Simulation summary

PBEsol predicts that PtCo3GeS2 (R-3m) has a magnetic moment of 0.37 μ_B/atom.

r2SCAN+rVV10 predicts that AlB3N4 (C2/m) (biaxially strained by +1% in the (001) plane, cell otherwise fixed) has an orientationally averaged effective hole mass (harmonic average) of 1.302 mₑ, an E(ε) − E(0) of 3.699 meV atom⁻¹ and a mean biaxial stress (tension positive) of 6.516 GPa.

GFN1-xTB (tight binding) predicts that an ultrathin sheet of Mo2SeS3 has a lowest zone-centre optic mode frequency (negative when imaginary) of 106.6 1/cm.

PET-MAD-S 1.6 (machine-learned potential) gives In7Te10 (R32) ((11-20) plane strained biaxially by -1.2%) a V/N of 36.8 Å3/atom. Experimentally, unstrained In7Te10 (R32) has a volume of 35.52 Å³/atom (diffraction).

r2SCAN predicts that an ultrathin sheet of SnZr2TeS2Se3 (remark: doubtful: the gap is so narrow that the bands may be crossed or inverted) has a calculated minimum direct band gap of 0.454 eV.

r2SCAN gives Sn3Si7 (I-4m2) a formation energy per atom of 0.14 eV per atom.

PBEsol gives BaSO4 (Cmcm) (remark: doubtful) an orientationally averaged effective hole mass (harmonic average) of 5.451 mₑ.

PBEsol predicts that Sr5Hg4Al (P4/mmm) (remark: doubtful) has a lattice parameter c of 19.55 Å.